MACE-MPA-0 (machine-learned potential) run on TaSiC₂ in P6₃mc, #186 finished: Hill shear modulus = 49.43 GPa, VRH-averaged elastic modulus E = 134.8 GPa, C11 = 244.7 GPa, C12 = 108.1 GPa, C13 = 139.3 GPa, C33 = 225.3 GPa
r2SCAN+rVV10 run on WMoO6 in Pmn21 finished: m_e* = 0.84 m₀
PBEsol run on MgCd4ZnSe6 in Cm, neutral Cd vacancy (site 4 of 4), 36-atom cell finished: calculated largest gap near E_F = 0.936 eV, calculated electronic gap between occupied and empty levels = 0.000 eV
LDA run on Co2NiSi6 in P-3m1, (10-10) surface, 9.8 Å film finished: work function φ = 5.00 eV
WC run on rock-salt ZrN in Fm-3m, #225, (001)-oriented surface, 11.4 Å film (remark: doubtful: it includes the strain energy of another functional's geometry) finished: specific surface energy = 1.62 J/m²
PBEsol run on InGaAlSb₃ in Imm2, #44, (100)-oriented surface, 4.4 Å film finished: ⟨d_NN⟩ = 2.648 Å, height difference between the highest and lowest nuclei in the film = 2.943 Å, smallest interatomic separation = 2.606 Å
PBEsol run on ordered Ge₀.₅Si₀.₅O₂ in P2₁/c, #14, (001)-oriented surface, 9.4 Å film finished: E_vac − E_VBM = 7.18 eV
PBEsol run on Fe₂CoNi in P4/mmm, #123 (remark: doubtful: the cell is unstable against strain in DFT) finished: C11 = 213.6 GPa, C12 = 229.2 GPa, C13 = 191.4 GPa, C33 = 238.3 GPa, C44 = 120.3 GPa
PBE run on corundum-type In2O3 in R-3c, (0001) surface, 9.7 Å film finished: calculated E_g^dir = 1.483 eV [experimental value: bulk In2O3 (cubic, Ia-3): band gap = 2.8 eV (direct)]
PBEsol run on body-centered tetragonal Li₃BN₂ finished: heat of formation = -0.90 eV/atom [experimental value: Li3BN2 (P42/mnm): formation enthalpy = -534 kJ/mol (give or take 0.029)]
PBEsol run on YLuF6 in P2/m finished: unit-cell parameter a = 4.293 Å, b lattice parameter = 3.886 Å, unit-cell parameter c = 6.731 Å
r2SCAN run on ScCu₂N₂I in P-6m2, #187, neutral V_{Cu}, 24-atom cell finished: average outward displacement of the defect's nearest neighbors = 0.124 Å, max. displacement of host atoms = 0.160 Å
r2SCAN run on SrB₆ in Pm-3m, #221, (110)-oriented surface, 14.8 Å film finished: calculated band-gap energy = 0.00 eV [experimental value: bulk SrB6 (cubic hexaboride (CaB6 type), Pm-3m): band gap = 1.0 eV (20 K, ARPES)]
PBEsol run on Al₄AsP₃O₁₆ in I-4, #82 finished: atomic volume = 15.8 A^3/atom
PBEsol+D3(BJ) run on ordered Mg₂Sn₀.₅Si₀.₅O₄ in F-43m, #216 (remark: doubtful) finished: hole effective mass (harmonic mean over directions) = 3.369 m₀
r2SCAN run on Hf₂CN in C2/m, #12 finished: mean density of states in a window of roughly ±0.4 eV centred on E_F = 0.211 states/eV per atom
BLYP run on NaCl-type LaSe, (001)-oriented surface, 12.2 Å film finished: mean density of states in a window of roughly ±0.2 eV centred on E_F = 0.695 states/eV per atom
PBEsol run on h-TiAl₂, neutral Oᵢ, 36-atom cell finished: mean density of states in a window of roughly ±0.4 eV centred on E_F = 0.489 states/eV per atom
PET-OMAD-S+D3(BJ) (machine-learned potential) run on β-Ga₂Se₃ finished: atomic volume = 23.0 A^3/atom [experimental value: volume = 24.56 Å³/atom (diffraction)]
PBE run on monoclinic ZrO₂ in P2₁/c, #14 finished: calculated band-gap energy = 3.63 eV [experimental value: band gap = 5.5 eV]
r2SCAN run on In₄Te₃ in R-3m, #166, Sb_{In} (next to 6 Te), 1 in 16 finished: substitution energy = 0.70 eV
optB88-vdW run on vacancy-ordered double perovskite Cs₂HfCl₆, (111)-oriented surface, 17.9 Å film (remark: doubtful: it includes the strain energy of another functional's geometry) finished: specific surface energy = 0.19 J/m²
HSE06 run on CdZnTe2 in P3m1, (11-20) surface, 6.6 Å film finished: calculated E_g^dir = 2.834 eV
PBE run on PtTe in P6₃/mmc, #194, (10-10)-oriented surface, 11.0 Å film finished: work function φ = 4.53 eV
SevenNet-0 (machine-learned potential) run on R-Nb₂O₅, (100)-oriented surface, 6.5 Å film finished: specific surface energy = 0.63 J/m²
PBE run on ordered PbS₀.₅Se₀.₅ in P4mm, #99 finished: unit-cell parameter a = 4.326 Å, unit-cell parameter c = 6.149 Å, density = 7.581 g/cm^3, ⟨d_NN⟩ = 2.951 Å, smallest interatomic separation = 2.878 Å
PBE+D3(BJ) run on ordered WS₁.₇₅Te₀.₂₅ in Cm, #8 finished: average interlayer spacing = 6.277 Å
PBEsol run on Zr₂VN₃ in P-3m1, #164, (10-10)-oriented surface, 10.9 Å film (remark: doubtful) finished: ⟨d_NN⟩ = 2.063 Å, height difference between the highest and lowest nuclei in the film = 9.692 Å, smallest interatomic separation = 1.855 Å
PBEsol run on Sb4S3SeTe2, neutral Te-on-Sb antisite (site 1 of 4) in a sheet, 20-atom cell finished: thickness between the outermost atoms = 6.967 Å, average outward displacement of the defect's nearest neighbors = 0.053 Å, max. displacement of host atoms = 0.261 Å
PBEsol run on ordered Sc₀.₇₅In₀.₂₅N in Cmmm, #65, C_{N} (next to 1 In and 5 Sc), 6.25% C finished: unit-cell parameter a = 6.380 Å, b lattice parameter = 9.075 Å, unit-cell parameter c = 3.213 Å, mean distance between the dopant and its 6 nearest neighbours = 2.274 Å, per-atom volume change ΔV/V_0 = 0.659 %
RPBE run on ordered LiCl₀.₇₅Br₀.₂₅ in Cmmm, #65 finished: calculated largest gap near E_F = 5.689 eV, calculated electronic gap between occupied and empty levels = 5.689 eV
PBE run on PbSbAsO6 in P312 (remark: doubtful: it includes the strain energy of another functional's geometry) finished: enthalpy of mixing ΔH_mix from the P-31m end members PbSb₂O₆ and PbAs₂O₆ = 13.75 meV atom⁻¹